Computed values

Formula & Space group & Case & Functional & Remark & Result & expt. \\
\hline
kyanite (Al$_{2}$SiO$_{5}$) & No. 2 & -2.4% axial strain in the [100] direction & rigid-ion Morse (force field) & - & energy relative to the unstrained cell 5.362 meV/atom; uniaxial stress, positive in tension -8.053 GPa & - \\
Sr$_{4}$AuAg$_{3}$ & No. 25 & - & DFT-PBEsol & doubtful: it relaxed to a cell whose proportions differ from the given one's by over 8% & lowest optical phonon at the zone centre (negative if imaginary) 37.41 cm⁻¹ & - \\
Au$_{6}$CdSb & No. 25 & - & PET-OMat-S (machine-learned potential) & without LO-TO splitting & highest zone-center phonon frequency 131 cm⁻¹ & - \\
Ba$_{5}$Zn$_{6}$ & No. 187 & - & DFT-r2SCAN & - & elastic constant C33 37.85 GPa; elastic constant C44 12.16 GPa; Poisson's ratio (Hill average) 0.306; longitudinal speed of sound in a polycrystal 2.660 km/s; transverse speed of sound in a polycrystal 1.408 km/s; elastic Debye temperature 149.1 K & - \\
H$_{3}$Se$_{2}$ & No. 1 & - & HSE06+D3 & - & calculated smallest direct gap 4.139 eV & - \\
V$_{4}$Ni$_{3}$Co & No. 123 & - & SevenNet-0 (machine-learned potential) & without LO-TO splitting & highest zone-center phonon frequency 264 cm⁻¹ & - \\
NbCo$_{4}$Al$_{3}$ & No. 139 & under biaxial strain of -1% in the (001) plane & DFT-r2SCAN & - & strain normal to the (001) plane 0.902 % & - \\
CaPb$_{2}$S$_{3}$ & No. 164 & - & SevenNet-0 (machine-learned potential) & - & volume 25.9 Å³ per atom & - \\
In$_{2}$S & No. 194 & - & DFT-r2SCAN & - & density 5.596 g/cm³; mean distance to the nearest neighbour 2.866 Å; lattice constant a 3.951 Å; lattice constant c 11.49 Å; mean distance from the S site to its 6 nearest neighbours 2.866 Å & In2S (phase not stated): density = 5.87 g/cm³ \\
WMo$_{3}$S$_{2}$Se$_{6}$ & No. 187 & - & HSE06+D3(BJ) & doubtful: it includes the strain energy of another functional's geometry & formation energy -0.78 eV per atom & - \\
C$_{16}$H$_{4}$I$_{4}$Sb$_{4}$ & No. 2 & under an applied pressure of 1.5 GPa & rVV10 & - & density of states within about 0.4 eV of the Fermi level 0.071 states/eV per atom & - \\
C$_{3}$Cl$_{3}$BrN$_{2}$S$_{3}$ & No. 11 & - & r2SCAN+D3(BJ) & - & formation energy 0.12 eV per atom & - \\
ScFe$_{6}$Ge$_{4}$ & No. 166 & 120° magnetic order & DFT-PBEsol & - & net magnetic moment 0.00 μB per atom & - \\
rock-salt TlCl & Fm-3m & -2% biaxial strain in the (110) plane & GAM & - & energy relative to the unstrained cell 3.133 meV/atom; mean in-plane stress, positive in tension -0.591 GPa & - \\
BeSiAs$_{2}$ & No. 38 & - & DFT-HSE06 & - & volume 18.9 Å³ per atom & - \\
Rh$_{7}$Al & No. 225 & - & GFN1-xTB (tight binding) & - & volume 13.5 Å³ per atom & - \\
ScGaGe & No. 63 & - & DFT-r2SCAN & - & density 5.731 g/cm³; mean distance to the nearest neighbour 2.743 Å; lattice constant a 3.932 Å; lattice constant b 10.02 Å; lattice constant c 5.511 Å; mean distance from the Ga site to its 12 nearest neighbours 2.945 Å & - \\
C$_{6}$H$_{6}$BIO$_{2}$ & No. 2 & - & HSE06+D3 & - & longest distance from B to its first shell of neighbours 1.364 Å & - \\
FeMnPt$_{4}$Ni$_{4}$ & No. 99 & - & DFT-HSE06 & not the ground state & density of states within about 0.2 eV of the Fermi level 0.330 states/eV per atom; spin polarisation near the Fermi level -37.73 %; largest spin moment on one atom 4.352 μB & - \\
GeS$_{2}$ & No. 14 & at the lattice parameters of SiS$_{2}$ & MVS & - & calculated smallest direct gap 3.391 eV & - \\
FeCo$_{4}$Ni$_{8}$ & No. 12 & - & DFT-PBEsol & - & formation energy -0.01 eV per atom & - \\
LaF$_{3}$ & No. 194 & - & DFT-HSE06 & doubtful: it includes the strain energy of another functional's geometry & formation energy -4.33 eV per atom & LaF3 (P-3c1): formation enthalpy = -1700 kJ/mol, or -4.405 eV/atom \\
ScInGa$_{2}$N$_{4}$ & No. 123 & - & DFT-r2SCAN & - & lattice constant a 4.446 Å; lattice constant c 4.426 Å; density 6.743 g/cm³; mean distance to the nearest neighbour 2.213 Å & - \\
Sr$_{2}$CdGeN & No. 11 & - & DFT-r2SCAN & without LO-TO splitting & highest zone-center phonon frequency 482 cm⁻¹ & - \\
tetragonal SiS$_{2}$ & - & under an applied pressure of 1.5 GPa & rSCAN & - & volume 21.2 Å³ per atom & SiS2 (I-42d) at ambient pressure: volume = 21.34 Å³/atom (diffraction) \\
GdScO3 & P63/mmc & - & PBEsol+SOC & - & mean electron effective mass 1.00 electron masses & - \\
La$_{2}$RhNiB$_{2}$N$_{2}$ & No. 115 & - & DFT-PBEsol & - & volume 13.1 Å³ per atom & - \\
Rb$_{3}$TaSeTe$_{3}$ & No. 160 & - & DFT-PBEsol & - & volume 39.8 Å³ per atom & - \\
dry ice (CO$_{2}$) & - & under an applied pressure of 1 GPa & HSE06+D3 & - & mean electron effective mass 0.70 electron masses & - \\
SnBi$_{4}$S$_{7}$ & No. 8 & -4.5% [100] uniaxial strain, lateral dimensions fixed & DFT-PBEsol & - & energy relative to the unstrained cell 9.824 meV/atom; uniaxial stress, positive in tension -2.928 GPa & - \\
CI$_{3}$F$_{3}$Ge & No. 12 & - & rVV10 & - & mean electron effective mass 1.03 electron masses & - \\
Bi2CN2O2 & P-3m1 & -1.2% biaxial strain in the (10-10) plane & BEEF-vdW & - & energy relative to the unstrained cell 2.238 meV/atom; mean in-plane stress, positive in tension -1.697 GPa & - \\